Calculated properties

When rock-salt PbTe is calculated with DFT-LDA (remark: without LO-TO splitting), the highest phonon wavenumber at q = 0 (without LO–TO splitting) is 25 1/cm. In the lab, PbTe (Fm-3m) shows a highest zone-centre phonon of 31.46 cm⁻¹ (rocksalt, 296 K, inelastic neutron scattering). When SbTe<sub>3</sub> in R3m, No. 160 (at 2 GPa) is calculated with DFT (PBEsol), the electronic density of states near the Fermi level (within about 0.2 eV) is 0.613 states/eV per atom and the mean Fermi velocity ⟨v<sub>F</sub>⟩ is 8.043 10⁵ m/s. When GaIn<sub>2</sub>As<sub>3</sub> in Cmcm, No. 63 is calculated with PET-MAD-S 1.6 (machine-learned potential) (remark: doubtful: it relaxed to a cell whose proportions differ from the given one's by over 8%), the E<sub>f</sub> is -0.09 eV atom⁻¹. We ran DFT (PBE) on HfZr<sub>2</sub>TiO<sub>8</sub> in I-42m, No. 121 (+1.6% uniaxial strain along [001], other dimensions held) and found that its theoretical energy band gap is 3.44 eV. When Sc<sub>3</sub>Ga<sub>2</sub>AlN<sub>6</sub> in Cm, No. 8 is calculated with DFT (PBE) (remark: doubtful: it includes the strain energy of another functional's geometry), the E<sub>f</sub> is -1.28 eV atom⁻¹. We ran DFT-LDA on LaYSc<sub>2</sub>O<sub>6</sub> in Cm, No. 8 (+2% biaxial strain in the (001) plane) and found that its energy difference ΔE with respect to the unstrained lattice is 3.019 meV/atom and its average of the two in-plane principal stresses (tension taken as positive) is 1.990 GPa. We ran DFT-LDA on B<sub>2</sub>NP in P3m1, No. 156 and found that its mean atomic volume is 8.5 Å³ per atom. We ran PET-OMat-S (machine-learned potential) on BaCaMn<sub>2</sub>O<sub>6</sub> in P-6m2, No. 187 (remark: without LO-TO splitting) and found that its highest phonon wavenumber at q = 0 (without LO–TO splitting) is 659 1/cm. When Cd5ZnS5Se in P31m is calculated with Stillinger-Weber (force field), the mean atomic volume is 24.4 Å³ per atom. When HgMgSeTe in R3m, No. 160 (+2.25% shear strain between [11-20] and [0001]) is calculated with CHGNet 0.3.0+D3(BJ) (machine-learned potential) (remark: doubtful: it relaxed to a cell whose proportions differ from the given one's by over 8%; without LO-TO splitting), the highest phonon wavenumber at q = 0 (without LO–TO splitting) is 239 1/cm. When MnSiN<sub>2</sub> in Cm, No. 8 is calculated with DFT (PBEsol), the a-axis length is 4.926 Å, the unit-cell parameter b is 2.830 Å, the lattice constant c is 5.427 Å, the theoretical density is 4.875 g cm⁻³, the average nearest-neighbor distance ⟨d<sub>NN</sub>⟩ is 1.774 Å and the conventional unit cell angle β is 90.14 degrees. As measured, MnSiN2 (β-NaFeO2 type, Pna21) has a density of 4.22 g/cm³ (directly measured, not X-ray). When wurtzite GaN in P6<sub>3</sub>mc, No. 186 (at 6 GPa) is calculated with Stillinger-Weber (force field), the mean atomic volume is 11.2 Å³ per atom. In experiments on GaN (P63mc) at ambient pressure, the volume is 11.52 Å³/atom (diffraction). When Zn<sub>2</sub>HfSnO<sub>6</sub> in R3, No. 146 (-1.2% biaxial strain in the (11-20) plane) is calculated with DFT (PBEsol), the mean atomic volume is 11.2 Å³ per atom. When NbTa3Ge4 in Pmmm is calculated with DFT (PBE), the theoretical energy band gap is 0.00 eV. We ran HSE06@PBE on a sheet of InGa5Te5Se (remark: doubtful) and found that its CBM depth below vacuum is 3.73 eV. We ran DFT (PBE) on Pb<sub>6</sub>OTe<sub>5</sub> in C2/m, No. 12 (-1.2% biaxial strain in the (001) plane) and found that its mean atomic volume is 32.5 Å³ per atom. When SnGeSc4Te8 in No. 21 (biaxially strained by +3% in the (001) plane, cell otherwise fixed) is calculated with DFT (PBE), the average of the two in-plane principal stresses (tension taken as positive) is 2.628 GPa. We ran DFT (PBE) on Ga<sub>2</sub>Al<sub>2</sub>Sb<sub>3</sub>As in C2, No. 5 and found that its E<sub>f</sub> is -0.21 eV atom⁻¹. We ran r2SCAN+rVV10 on Cd<sub>2</sub>InP in Cmcm, No. 63 (remark: doubtful: it includes the strain energy of another functional's geometry) and found that its E<sub>f</sub> is 0.08 eV atom⁻¹. We ran PBE+D3(BJ) on Al<sub>2</sub>Se<sub>2</sub>Te in R3m, No. 160 and found that its mean atomic volume is 22.7 Å³ per atom. We ran MACE-MPA-0 (machine-learned potential) on VNbCN in R3m (-1.6% biaxial strain in the (0001) plane) and found that its mean atomic volume is 9.9 Å³ per atom. We ran vdW-DF2 on CuAu-type In<sub>0.5</sub>Ga<sub>0.5</sub>P and found that its mean atomic volume is 25.7 Å³ per atom. We ran DFT (PBE) on Hf<sub>2</sub>CrN<sub>3</sub> in P-3m1, No. 164 (remark: not the ground state) and found that its theoretical density is 11.69 g cm⁻³, its average nearest-neighbor distance ⟨d<sub>NN</sub>⟩ is 2.182 Å, its a-axis length is 3.166 Å, its lattice constant c is 7.383 Å and its ⟨d<sub>NN</sub>⟩ (Cr site, 6-fold coordination) is 2.132 Å. When In<sub>3</sub>NSb<sub>2</sub> in Immm, No. 71 is calculated with SCAN, the mean atomic volume is 23.3 Å³ per atom. When α-LiAlO2 in R-3m (at 3 GPa) is calculated with r2SCAN+D3(BJ), the m<sub>e</sub>* is 0.54 mₑ. When MoHfC<sub>2</sub> in P-3m1, No. 164 (on the lattice of MoCrC2) is calculated with DFT (PBEsol), the average nearest-neighbor distance ⟨d<sub>NN</sub>⟩ is 2.085 Å and the ⟨d<sub>NN</sub>⟩ (Hf site, 6-fold coordination) is 2.173 Å. We ran r2SCAN meta-GGA on Ba<sub>3</sub>Sr<sub>2</sub>V<sub>4</sub>O<sub>15</sub> in P-3m1, No. 164 and found that its largest on-site spin moment is 0.000 μB. We ran DFT (PBEsol) on fcc Ir and found that its bulk modulus B is 391 GPa. In experiments on Ir (Fm-3m), the bulk modulus is 358 GPa (fcc). When Mg2SnSiO6 in R3 is calculated with SevenNet-0 (machine-learned potential), the mean atomic volume is 10.4 Å³ per atom. When NaBaCePO<sub>6</sub> in F-43m, No. 216 is calculated with DFT (PBEsol), the E<sub>f</sub> is -2.58 eV atom⁻¹. When LuGaAl<sub>2</sub>O<sub>6</sub> in R3, No. 146 (+2.4% biaxial strain in the (10-10) plane) is calculated with DFT (PBE), the mean atomic volume is 10.5 Å³ per atom. We ran DFT (PBE) on SnRuSr2O6 in P4/mmm and found that its magnetic moment is 0.19 μB per atom.